trigonal Mg3Zn5S7Se (space group P3m1), substitutional Cd on the Zn site (Cd_{Zn}) (site 5 of 5), substitution level 1/15; HSE; calculated widest gap in the density of states around E_F 2.867 eV; calculated gap between the highest occupied and lowest unoccupied levels 2.867 eV
orthorhombic MgZn6O7 (space group Imm2); DD-r2SCANH; calculated widest gap in the density of states around E_F 3.628 eV; calculated gap between the highest occupied and lowest unoccupied levels 3.628 eV
monoclinic Y2SiMoO8 (space group C2), neutral antisite Mo on the Y sublattice (Mo_{Y}) (site 1 of 2), supercell size: 24 atoms; GGA-PBEsol (remark: doubtful: it relaxed to a cell whose proportions differ from the given one's by over 8%); calculated widest gap in the density of states around E_F 1.464 eV; calculated gap between the highest occupied and lowest unoccupied levels 0.000 eV
1T-hafnium disulfide, substitutional Rh on the Hf site (Rh_{Hf}), substitution level 1/9; HSE06+D3(BJ); calculated widest gap in the density of states around E_F 1.500 eV; calculated gap between the highest occupied and lowest unoccupied levels 0.000 eV [measured: undoped HfS2 (P-3m1): band gap = 1.96 eV (indirect)]
orthorhombic InGa3P2As2 (space group Pmm2), neutral missing P atom (V_{P}) (next to 2 Ga and 2 In), supercell size: 32 atoms; DD-r2SCANH; calculated widest gap in the density of states around E_F 0.524 eV; calculated gap between the highest occupied and lowest unoccupied levels 0.000 eV
tetragonal CsMg4P2As (space group P4/mmm), substitutional Te on the As site (Te_{As}), substitution level 1/4; HSE; calculated widest gap in the density of states around E_F 1.619 eV; calculated gap between the highest occupied and lowest unoccupied levels 0.000 eV
monoclinic KTlTeSe4 (space group Cm); DD-PBE0; calculated widest gap in the density of states around E_F 1.181 eV; calculated gap between the highest occupied and lowest unoccupied levels 1.181 eV
Bi2OS2 (space group P4/nmm), Te substituting for S (4-fold site), 25% Te; rVV10 (remark: doubtful); calculated widest gap in the density of states around E_F 0.615 eV; calculated gap between the highest occupied and lowest unoccupied levels 0.615 eV [measured: undoped Bi2OS2 (tetragonal layered, CeOBiS2 type, P4/nmm): band gap = 0.99 eV (powder, diffuse reflectance)]
Mg2Cd3S5 (space group R-3m); AM05; calculated widest gap in the density of states around E_F 0.981 eV; calculated gap between the highest occupied and lowest unoccupied levels 0.981 eV
monoclinic calcium metavanadate (space group C2/m), substitutional Ta on the vanadium site (Ta_{V}), substitution level 1/6; r²SCAN; calculated widest gap in the density of states around E_F 3.111 eV; calculated gap between the highest occupied and lowest unoccupied levels 3.111 eV
orthorhombic CsRbLi2Br4 (space group Amm2), substitutional S on the Br site (S_{Br}) (site 2 of 3), substitution level 1/16; r2SCAN+D3(BJ); calculated widest gap in the density of states around E_F 3.311 eV; calculated gap between the highest occupied and lowest unoccupied levels 1.156 eV
trigonal Mg2Cd4Se5Te (space group P3m1); PBE0; calculated widest gap in the density of states around E_F 1.813 eV; calculated gap between the highest occupied and lowest unoccupied levels 1.813 eV
MgScAlO4 (space group Imma), neutral F interstitial, 28-atom cell; GGA-PBEsol (remark: doubtful); calculated widest gap in the density of states around E_F 1.912 eV
GeSeTe (space group C2), neutral Te-on-Se antisite, 36-atom cell; optPBE-vdW; calculated widest gap in the density of states around E_F 0.218 eV; calculated gap between the highest occupied and lowest unoccupied levels 0.218 eV
hexagonal La3CuSnS7 (space group P6_3); HSEsol; calculated widest gap in the density of states around E_F 2.874 eV; calculated gap between the highest occupied and lowest unoccupied levels 2.874 eV
tetragonal SnGeSi2O8 (space group P-4); HSE; calculated widest gap in the density of states around E_F 5.681 eV; calculated gap between the highest occupied and lowest unoccupied levels 5.681 eV
tetragonal Sr2H2BrI (space group P4mm), neutral antisite I on the Br sublattice (I_{Br}), supercell size: 24 atoms; r2SCAN0; calculated widest gap in the density of states around E_F 5.376 eV; calculated gap between the highest occupied and lowest unoccupied levels 5.376 eV
orthorhombic Ga5AlN6 (space group C222), neutral missing Ga atom (V_{Ga}) (site 2 of 3), supercell size: 24 atoms; GGA-PBEsol (remark: doubtful: the moment doesn't fit the electron count, so bands are partly filled on this k-mesh); calculated widest gap in the density of states around E_F 1.597 eV; calculated gap between the highest occupied and lowest unoccupied levels 0.000 eV
CdZn5SeTe5 (space group P3m1), I substituting for Se, 1 in 4; EV93 (remark: doubtful: the moment doesn't fit the electron count, so bands are partly filled on this k-mesh); calculated widest gap in the density of states around E_F 0.932 eV; calculated gap between the highest occupied and lowest unoccupied levels 0.000 eV
monoclinic Cd3SSe2 (space group Cc), substitutional As on the S site (As_{S}), substitution level 1/6; HSE (remark: doubtful); calculated widest gap in the density of states around E_F 0.494 eV
tetragonal K2HgGeSe4 (space group I-42m), substitutional S on the Se site (S_{Se}), substitution level 1/16; DD-RSH-CAM; calculated widest gap in the density of states around E_F 2.995 eV; calculated gap between the highest occupied and lowest unoccupied levels 2.995 eV
wurtz-kesterite copper zinc silicon sulfide, substitutional Au on the Zn site (Au_{Zn}), substitution level 1/4; HSE; calculated widest gap in the density of states around E_F 2.711 eV; calculated gap between the highest occupied and lowest unoccupied levels 0.000 eV [measured: undoped Cu2ZnSiS4 (orthorhombic, wurtzite-derived, Pmn21): band gap = 2.94 eV]
tetragonal CsAuH3 (space group I4/mmm); DD-r2SCANH; calculated widest gap in the density of states around E_F 4.532 eV; calculated gap between the highest occupied and lowest unoccupied levels 4.532 eV
wurtzite indium phosphide (space group P6_3mc), substitutional Sb on the In site (Sb_{In}), substitution level 1/24; evGW0@r2SCAN (remark: doubtful); calculated widest gap in the density of states around E_F 0.612 eV [measured: InP (P63mc): band gap = 1.42 eV (nanostructure, 300 K, photoluminescence)]